{"compound": "vacancy-ordered double perovskite cesium hexabromoplatinate(IV)", "space_group": "Fm-3m", "method": "an optimally tuned hybrid with spin-orbit coupling", "calculated bandgap energy [eV]": 3.36, "measured": "optical gap 1.88 eV (powder)"}